GFN1-xTB (tight binding) run on Mo3NbSe8 (Pmm2, No. 25) finished: average volume per atom = 19.2 A^3/atom
PBE+U run on Gd3Mn2Ge3 (Cmcm, No. 63) finished: average volume per atom = 21.1 A^3/atom
PET-OMAD-S (machine-learned potential) run on chalcopyrite NaPN2 (I-42d, No. 122), (001)-plane biaxial strain: -1.6% finished: average volume per atom = 10.7 A^3/atom [observed: unstrained NaPN2 (I-42d): volume 10.78 Å³/atom (diffraction)]
r²SCAN run on Na6ZnSn2 (C2/m, No. 12), (010)-plane biaxial strain: -1.6% finished: average volume per atom = 27.1 A^3/atom [observed: unstrained Na6ZnSn2 (C2/m): volume 28.26 Å³/atom (293 K, diffraction)]